DFT results

formula & space group & case & method & result & lab value \\
\hline
Na$_4$H$_3$Cl & Pm-3m & - & AM05 & hole mass (harmonic mean over directions) 1.285 m_e & - \\
CaCd2P2 & P-3m1 & on the lattice of CaZn2P2 & PBEsol & computed band gap 0.89 eV & - \\
3C-SiC & - & +4.5% biaxial strain in the (110) plane & GFN1-xTB (tight binding) & volume 12.1 Å³/atom & unstrained SiC (F-43m): volume 10.35 Å³/atom (diffraction) \\
delta-TiH$_2$ & - & - & PBEsol & formation energy -0.60 eV/atom & formation enthalpy -130.3 kJ/mol (reaction calorimetry with H2 gas at 323 K) \\